First-principles data

When YAG (Y3Al5O12) [Ia-3d] is calculated with BEEF-vdW (remark: without LO-TO splitting), the top optical phonon is 835 cm⁻¹. Experimentally, it has a highest zone-centre phonon of 857 cm⁻¹ (garnet, powder, 300 K, Raman spectroscopy).
We ran r2SCAN+D3 on B11 AgTi [P4/nmm, No. 129] and found that its volume is 16.7 Å³ per atom. As measured, AgTi (P4/mmm) has a volume of 17.17 Å³/atom (diffraction).
When CoSn-type PbRh is calculated with HSEsol, the volume is 20.1 Å³ per atom. Experimentally, it has a volume of 20.61 Å³/atom (diffraction).
We ran revPBE on rocksalt YbS [Fm-3m, No. 225] (remark: without LO-TO splitting) and found that its top optical phonon is 200 cm⁻¹. When YbS (Fm-3m) is measured, the zone-centre TO phonon is 199 cm⁻¹ (IR).